Simulation summary

Within r²SCAN+rVV10, KGaSi (space group P6<sub>3</sub>/mmc) is found to have a calculated density of 2.85 g/cm^3, an energy above the lowest-energy combination of other phases of -27 meV atom⁻¹ and an atomisation energy per atom of 3.11 eV/atom.
When Tl2CdSnSe4 (I-42m) is measured, the band gap is 1.39 eV (optical). Within HSE06 hybrid DFT, Tl2CdSnSe4 (space group I-42m) is found to have a computed energy gap of 1.1 eV.
yttrium oxybromide (space group C2/m) was studied in HSE06 hybrid DFT, where its computed energy gap equals 5.6 eV.
CsTlO2 (space group R-3m) was studied in r2SCAN meta-GGA, where its calculated density equals 8.37 g/cm^3, its energy above the lowest-energy combination of other phases equals 26 meV atom⁻¹ and its atomisation energy per atom equals 3.16 eV/atom.
Ca<sub>2</sub>BiCl (space group R-3m) was studied in r²SCANh, where its formation enthalpy equals -1.6 eV/atom.
Within r²SCAN+D4, scandium oxybromide (space group P4/nmm) is found to have a computed energy gap of 3.9 eV.
alpha-aluminum was studied in r2SCAN meta-GGA, where its magnetic moment per atom equals 0.0 μB/atom.
The (102) surface of Pt₂SmSi₂ (space group P4/nmm) was studied in r2SCAN meta-GGA, where its surface energy σ equals 1.5 J/m^2.
NiHg (space group Pm-3m) was studied in anisotropic Eliashberg theory in r²SCAN, where its T<sub>c</sub> (anisotropic Eliashberg, r2SCAN) equals 0.0 K.
Within r²SCAN+rVV10, half-Heusler ZrRhSb is found to have a cell volume per atom of 21 Å3/atom.
LaCuZnP<sub>2</sub> (space group P3m1) was studied in r2SCAN meta-GGA, where its cell volume per atom equals 19 Å3/atom.
Within r2SCAN meta-GGA, L10 CoNi is found to have a formation enthalpy of 0.0 eV/atom.